t-HfO2 (100) surface, 8.9 Å thin film / HSE06@PBE / ionization energy 6.24 eV
alpha-SnSe, sheet, number of layers: 1 / LDA / ionization energy 4.69 eV; vs experimental value: SnSe (orthorhombic (GeS-type, Pnma)): ionisation energy 4.92 eV ((100) face, XPS secondary cut-off)
SnS2 (space group Fd-3m), (001) surface, 10.4 Å film / PBE+D3 / ionization energy 5.96 eV; vs experimental value: SnS2 (2H polytype, hexagonal layered, P-3m1): ionisation energy 6.44 eV (single crystal, (001) face, 300 K, XPS valence band and secondary electron cut-off)
trigonal Y2O2S (11-20) surface, 3.8 Å thin film / LDA / ionization energy 5.24 eV
CdHgSTe (space group R3m), (11-20) surface, 8.7 Å film / LDA / ionization energy 5.40 eV
Sr3CrN3 (0001) surface (space group P63/m), 5.2 Å thin film / PBEsol / ionization energy 2.32 eV
4H-SiC (10-10) surface, H-capped slab of thickness 8.0 Å / HSE06@PBE / ionization energy 5.64 eV
Ga5AsSb4 (100) surface (space group I-4m2), 6.5 Å thin film / revPBE / ionization energy 4.42 eV
3R-MoSe2 (space group R3m), sheet, 2 layers / HSE06@PBE (remark: doubtful) / ionization energy 5.21 eV
GeS, neutral S-on-Ge antisite defect in a sheet, supercell size: 32 atoms / PBEsol (remark: doubtful) / ionization energy 5.01 eV
InAl2N3, (11-20) film, approximately 10 Å thick, indexed in the unit cell of the ordered structure / r²SCAN / ionization energy 5.32 eV
GaSe, sheet / r²SCAN / ionization energy 6.13 eV
low quartz (SiO2), (0001) facet, 11.0 Å thin film / PBE0@PBE / ionization energy 10.17 eV; vs experimental value: SiO2 (amorphous): ionisation energy 9.4 eV
orthorhombic ZnSiN2 (100) surface, 13.1 Å thin film / HSE06@PBE / ionization energy 6.57 eV
SiGe (11-20) surface (space group R-3m), H-capped slab of thickness 3.9 Å / rSCAN / ionization energy 5.21 eV
Ge (001) surface, H-capped slab of thickness 8.5 Å / PBEsol / ionization energy 4.79 eV
layered perovskite KLaTiO4 (100) surface, 9.5 Å thin film / PBEsol / ionization energy 4.51 eV
zinc-blende AlN (110) surface, 15.5 Å thin film / PBEsol / ionization energy 5.73 eV; vs experimental value: AlN (P63mc): ionisation energy 9.5 eV (air-exposed epitaxial film, unchanged after sputter and anneal, synchrotron ARUPS)
wurtzite AlP (10-10) surface (space group P63mc), 6.7 Å thin film / PBE0@PBE / ionization energy 6.60 eV
CaGeN2 (110) surface (space group I-42d), 7.7 Å thin film / PBEsol+D3(BJ) / ionization energy 4.59 eV
HfSiO4 (110) surface (space group I41/amd), 9.3 Å thin film / HSE06@PBE / ionization energy 9.18 eV
BiSbSTe2 (space group R3m), sheet, 2 layers / PBEsol+D3(BJ) (remark: doubtful) / ionization energy 4.90 eV
Cs2KRbS6 (space group Cm), (010) surface, 7.6 Å film / PBEsol / ionization energy 4.38 eV
Li2ZrN2 (space group P-3m1), (10-11) surface, 10.0 Å film / HSE06@PBE / ionization energy 4.24 eV
vacancy-ordered double perovskite Rb2SnBr6 (space group Fm-3m), (111) surface, 19.1 Å film / r²SCAN / ionization energy 6.71 eV
Mg3Zn2O5 (100) surface (space group C2/m), 13.0 Å thin film / PBEsol / ionization energy 4.18 eV
WMoTe4 (space group Cm), sheet, 3 layers / PBE0@PBE (remark: doubtful) / ionization energy 5.17 eV
NaNbO3 (11-20) surface (space group R3c), 11.0 Å thin film / PBEsol / ionization energy 6.51 eV
MoSSe (space group Cm), sheet, number of layers: 1 / r²SCAN+D3(BJ) / ionization energy 5.80 eV
In2GaAlP4 (010) surface (space group Cm), 8.0 Å thin film / PBE / ionization energy 5.44 eV
YSc2AlN4 (010) surface (space group C2/m), 4.8 Å thin film / PBE / ionization energy 3.42 eV
wurtzite ZnS (10-10) surface, 9.8 Å thin film / WC / ionization energy 5.85 eV; vs experimental value: ZnS (phase not stated): ionisation energy 7.5 eV